Simulation summary

| Compound | Symmetry | Case | Functional | Computed smallest direct gap [eV] | expt. |
|---|---|---|---|---|---|
| CaLa<sub>2</sub>ZrO<sub>6</sub> | R-3, rhombohedral | - | DFT-LDA | 4.178 | - |
| Cd<sub>6</sub>S<sub>5</sub>Se | R3m, rhombohedral | at 1 gigapascals | HSE06 hybrid DFT | 1.783 | - |
| C<sub>2</sub>N<sub>2</sub>S<sub>3</sub> | Pnma, orthorhombic | at 6 gigapascals | GW (G0W0@PBEsol) | 4.011 | - |
| AuHg<sub>2</sub>AlS<sub>4</sub> | I-42m, tetragonal | in the AgHg<sub>2</sub>AlS<sub>4</sub> lattice | M06-SX | 1.168 | - |
| K<sub>4</sub>CdCl<sub>6</sub> (tetrapotassium cadmium hexachloride) | R-3c, rhombohedral | - | HSE06 hybrid DFT | 5.558 | - |
| perovskite potassium metatantalate | - | +0.5% equibiaxial strain in (110) | DFT (PBEsol) | 2.662 | unstrained KTaO3 (Pm-3m): smallest direct gap 4.35 eV (single crystal, spectroscopic ellipsometry) |
| Ga<sub>4</sub>AlBAs<sub>6</sub> | P3m1, trigonal | in the Ga<sub>4</sub>AlBP<sub>6</sub> lattice | evGW@r2SCAN | 1.131 | - |
| Au<sub>2</sub>CdSiSeTe<sub>3</sub> | P1, triclinic | - | DFT-LDA | 0.668 | - |